First-principles data

compound	space group	experimental value	method	volume [Å³/atom]
Sr3CaIr2O9	P21/c	volume 13.20 Å³/atom (300 K, diffraction)	r²SCAN	13.2